* strontium hafnium oxide (SrHfO3) in Pnma: DFT (r2SCAN) V/N 13.7 Å³ per atom
* AgF5Mn in C2/c: DFT (r2SCAN) V/N 14.2 Å³ per atom
* Mn2O8V3 in C2/m: r2SCAN+U V/N 11.0 Å³ per atom
* AlCaInTe4 in I-4: HSEsol V/N 35.1 Å³ per atom
* iron sesquioxide (Fe2O3) in Cm: r2SCAN+U V/N 11.2 Å³ per atom [measured: Fe2O3 (R-3c): volume 10.06 Å³/atom (diffraction)]
* CaCo4Cu3O12 in Im-3: r2SCAN+U V/N 8.9 Å³ per atom
* CuRhZn2 in P4/mmm: DFT (r2SCAN) V/N 12.9 Å³ per atom
* V2Pt3 in Pmm2: r2SCAN+D4 V/N 14.4 Å³ per atom
* LuMgGa in P-62m: DFT (r2SCAN) V/N 21.2 Å³ per atom
* AgMnTe2 in Fd-3m: r2SCAN+rVV10 V/N 24.1 Å³ per atom
* Cs2Hg3Pb4Rh3 in P6/mmm: DFT (r2SCAN) V/N 31.4 Å³ per atom
* FeO6Pt3 in Cmmm: r2SCAN+U V/N 11.3 Å³ per atom
* Cu2GaAlS4 in I-4: DFT (r2SCAN) V/N 18.5 Å³ per atom
* Tl2Hg3Te2Se2 in C2/c: DFT (r2SCAN) V/N 32.1 Å³ per atom
* H7NSi in Cm: r2SCAN+rVV10 V/N 11.3 Å³ per atom
* RuZn2Zr6 in P-62c: DFT (r2SCAN) V/N 20.1 Å³ per atom